According to DFT-r2SCAN, monoclinic Mg2 N3 P1 (Cc) has a ΔHf of -1.04 eV atom⁻¹. At the DFT-r2SCAN level, hexagonal Ge3 N16 Si9 (P-6) shows a ΔHf of -1.00 eV atom⁻¹. According to DFT-r2SCAN, the (211) surface of TaWSi4 (P4/mmm) has a workfunction of 4.56 eV. According to DFT-HSE06, triclinic As3 B1 N1 (P1) has a calculated direct gap Eg^dir of 2.05 eV and a calculated SOC-corrected band gap of 2.00 eV. At the r2SCAN+rVV10 level, rhombohedral Bi2 In7 Se12 (R-3m) shows a cell volume per atom of 28.8 Å^3/atom. According to DFT-r2SCAN, calcite (CaCO₃) has a compression modulus of 83 GPa. Experiment gives it a bulk modulus of 74.7 GPa (adiabatic). According to r2SCAN+rVV10, orthorhombic Cl2 Dy1 La1 O2 (Pmma) has an elastic shear modulus of 34 GPa and a modulus of elasticity in tension of 91 GPa. According to DFT-r2SCAN, the (312) surface of NiPd4 (I4/m) has a workfunction of 4.61 eV. At the DFT-r2SCAN level, monoclinic As1 Cs1 Se2 (P2₁/c) shows a mass density of 4.40 g cm⁻³, an energy relative to the most stable decomposition products of 13 meV per atom and a cohesive energy of the solid of 2.90 eV atom⁻¹. At the DFT-HSE06 level, orthorhombic Ba1 Cu1 Sc1 Te3 (Cmcm) shows a calculated direct gap Eg^dir of 1.27 eV and a calculated SOC-corrected band gap of 0.61 eV. At the DFT-r2SCAN level, hexagonal Co1 P1 V1 (P-62m) shows a mass density of 6.87 g cm⁻³, an energy relative to the most stable decomposition products of 38 meV per atom, a cohesive energy of the solid of 5.06 eV atom⁻¹ and an electronic DOS g(EF) of 0.13 per eV per atom. At the DFT-HSE06 level, BaHfV2O8 (C2/m) shows a calculated direct gap Eg^dir of 4.74 eV and a calculated SOC-corrected band gap of 4.67 eV. According to DFT-r2SCAN, cubic B1 Co2 Pt6 (Fm-3m) has a cell volume per atom of 14.2 Å^3/atom. According to DFT-r2SCAN, tetragonal Ac5 Os1 S4 (I4/m) has a mass density of 8.17 g cm⁻³, an energy relative to the most stable decomposition products of 42 meV per atom, a cohesive energy of the solid of 5.56 eV atom⁻¹ and an electronic DOS g(EF) of 0.72 per eV per atom. At the DFT-r2SCAN level, La3Ga3Ir2O12 (Ia-3d) shows an elastic shear modulus of 49 GPa and a modulus of elasticity in tension of 135 GPa. At the the study of doping limits (r2SCAN, against HSE06's band edges) level, monoclinic Ge1 N16 Si10 Ti1 (Pm) shows an n-type Fermi-level pinning position below the conduction band edge of -0.43 eV. At the r2SCAN+rVV10 level, the (100) facet of tetragonal Cd6 Cs2 S7 (P4₂nm) shows a VBM depth below vacuum of 5.30 eV. According to DFT-r2SCAN, zircon-type CeSiO₄ has a mass density of 5.06 g cm⁻³, an energy relative to the most stable decomposition products of 22 meV per atom and a cohesive energy of the solid of 6.68 eV atom⁻¹. At the r2SCAN+rVV10 level, orthorhombic F1 O2 V1 (P2₁2₁2₁) shows a total magnetic moment per atom of 0.00 μB per atom. According to DFT-r2SCAN, monoclinic Nb2 O5 (P2₁/c) has a cell volume per atom of 12.4 Å^3/atom. In experiments on Nb2 O5 (C2/c), the volume is 11.91 Å³/atom (diffraction). At the DFT-r2SCAN level, tetragonal Ge2 Hf2 Ti1 (P4/mbm) shows a total magnetic moment per atom of 0.00 μB per atom. At the DFT-HSE06 level, monoclinic Cu1 O13 Ta1 Ti5 (Cm) shows a ΔHf of -2.91 eV atom⁻¹. At the DFT-HSE06 level, monoclinic Li1 O8 Ta3 (P2₁/c) shows a calculated direct gap Eg^dir of 5.33 eV, a calculated SOC-corrected band gap of 5.23 eV, a mass density of 8.18 g cm⁻³ and an energy relative to the most stable decomposition products of -6 meV per atom. At the the filling of voids (a learned potential's choice of filling) level, orthorhombic O5 V1 W1 (P2₁2₁2₁) (element: Li) shows an inserted Li per f.u. of 1. At the DFT-HSE06 level, orthorhombic Ba1 N8 Si5 Sn1 (Pmn2₁) shows a total magnetic moment per atom of 0.00 μB per atom. According to DFT-HSE06, rhombohedral Bi7 Ge6 O24 Sb1 (R3) has a total magnetic moment per atom of 0.00 μB per atom. At the PBE0 level, triclinic Hf1 Mn1 O24 Sc14 (P-1) shows a ΔHf of -3.64 eV atom⁻¹. According to DFT-HSE06, Ca3MgGa6O12(O2) (Cm) has a total magnetic moment per atom of 0.00 μB per atom. According to DFT-r2SCAN, LaBiW2O9 (P21/c) (no spin) has a mass density of 8.04 g cm⁻³ and a cohesive energy of the solid of 6.15 eV atom⁻¹. According to DFT-r2SCAN, Li6MgTe4 (P63mc) has a cell volume per atom of 24.8 Å^3/atom. At the r2SCAN+rVV10 level, monoclinic As42 Mo1 Os1 Re16 (Cm) shows an energy relative to the most stable decomposition products of 29 meV per atom and an electronic DOS g(EF) of 0.27 per eV per atom. According to r2SCAN+rVV10, KLa3Ga4 (Pmmn) has a compression modulus of 23 GPa.